Computed values

formula, space group, case, experimental value, functional, result
cadmium metaarsenate, #162, (0001)-plane biaxial strain: +1.5%, "unstrained CdAs2O6 (P-31m): volume = 10.91 Å³/atom (293 K, diffraction)", PET-MAD-S 1.6+D3(BJ) (machine-learned potential), mean atomic volume 11.1 Å3/atom
Ga4S2SeTe, #156, -, -, DFT-LDA, lowest zone-center optical phonon frequency (negative if imaginary) 27.58 cm⁻¹
Ba2ZrTiS6, Pmm2, -, -, SevenNet-l3i5 (machine-learned potential), mean atomic volume 24.5 Å3/atom
Ca6GaN5, P63/mcm, -, -, MACE-MPA-0 (machine-learned potential), ΔHf -0.85 eV per atom
In3GaBi4, P-43m, -, -, WC, DOS within ~0.2 eV of EF 0.135 states/eV per atom
PbS2Zn, #187, -, -, r2SCAN+rVV10, mean atomic volume 27.7 Å3/atom
thallium monoiodide, -, "nanosheet, biaxially strained in plane by +1.5%", -, PBE0@PBE, ionization potential 6.17 eV
β-WB, Cmcm, -0.75% uniaxial strain along [001], -, DFT (r2SCAN), DOS within ~0.2 eV of EF 0.379 states/eV per atom; mean Fermi speed 6.994 10⁵ m/s; strain energy 0.865 meV/atom; applied uniaxial stress (σ > 0 for tension) -3.306 GPa
Cd2OS, #156, (0001)-plane biaxial strain: +3.6%, -, DFT (PBEsol), lattice constant a 3.969 Å; cell parameter along the c axis 6.065 Å; density ρ 5.477 g/cm^3; ⟨dNN⟩ 2.291 Å; smallest first-neighbour distance of cadmium 2.182 Å; longest Cd–neighbour distance in the first coordination sphere 2.532 Å
InAuSb2, P3m1, -, -, PET-OMat-S (machine-learned potential), lowest zone-center optical phonon frequency (negative if imaginary) 41.15 cm⁻¹
CdS2Se2Zn3, #156, -, -, DFT (PBE), ΔHf -0.68 eV per atom
tantalum dioxide fluoride, #131, (001)-plane biaxial strain: +3%, -, PET-OMat-S (machine-learned potential), strain energy 36.43 meV/atom; direction-averaged in-plane stress σip (positive for tension) 11.76 GPa